DFT results

When Fr2PdBr4 (I4/mmm) is calculated with r²SCAN, the total magnetic moment per atom is 0.0 μB/atom.
When Cu3InS3 (No. 148) is calculated with r²SCAN, the average volume per atom is 17 Å³ per atom.
When KAgSe (No. 129) is calculated with rev-vdW-DF2, the average volume per atom is 26 Å³ per atom. Experimentally, KAgSe (P4/nmm) has a volume of 25.84 Å³/atom (diffraction).
When HgCdAsBr (No. 51) is calculated with r²SCAN+rVV10, the average volume per atom is 30 Å³ per atom.
When RbHfZr2I6 (No. 2) (spin polarisation off) is calculated with r²SCAN+D3, the calculated minimum direct band gap is 0.36 eV.
When Cu3ScSe3 (No. 162) is calculated with r²SCAN, the volumetric mass density is 6.09 g/cm3, the energy relative to the most stable decomposition products is 27 meV/atom and the atomisation energy per atom is 4.11 eV per atom. Measurements on Cu3ScSe3 (trigonal, P-3) find a density of 6.5 g/cm³ (X-ray).
When Ti2MnRh5B2 (P4/mbm) is calculated with r²SCAN (remark: the magnetic order is undecided), the total magnetic moment per atom is 0.4 μB/atom.
When Sr4Ta2O9 (No. 164) is calculated with HSE06, the calculated minimum direct band gap is 5.04 eV and the volumetric mass density is 6.21 g/cm3.
When TlOs(PO4)2 (No. 147) is calculated with HSE06, the maximum on-site magnetic moment is 1.40 μ_B, the μ0M is 0.00 T and the ferromagnetic stabilization energy relative to the lowest competing magnetic order is -17 meV per magnetic atom.
When TiFe2P2 (No. 62) is calculated with r²SCAN, the total magnetic moment per atom is 0.0 μB/atom.
We ran r²SCAN+rVV10 on CuSbF6 (No. 148) and found that its average volume per atom is 13 Å³ per atom.
We ran DD-r²SCANH on K2LiAlF6 (No. 123) and found that its calculated Eg is 13.1 eV.
When Fe13Ge3 (Pm-3m) is calculated with r²SCAN, the volumetric mass density is 8.14 g/cm3, the energy relative to the most stable decomposition products is 31 meV/atom, the atomisation energy per atom is 4.55 eV per atom and the Fermi-level density of states is 0.65 per eV per atom.
We ran DD-r²SCANH with spin-orbit coupling on CsPbTaO4 (No. 8) and found that its difference between the lowest direct and fundamental band gaps (E_dir − Eg) in DD-r2SCANH is 0.03 eV.
We ran r²SCAN on Mn4Fe11Ga5 (I4/m) and found that its maximum on-site magnetic moment is 3.47 μ_B, its μ0M is 1.97 T, its modulus of the electron spin polarization P(EF) is 63 % and its ferromagnetic stabilization energy relative to the lowest competing magnetic order is 17 meV per magnetic atom.
When Ba2EuBiO6 (No. 225) is calculated with r²SCAN+rVV10, the total magnetic moment per atom is 0.6 μB/atom.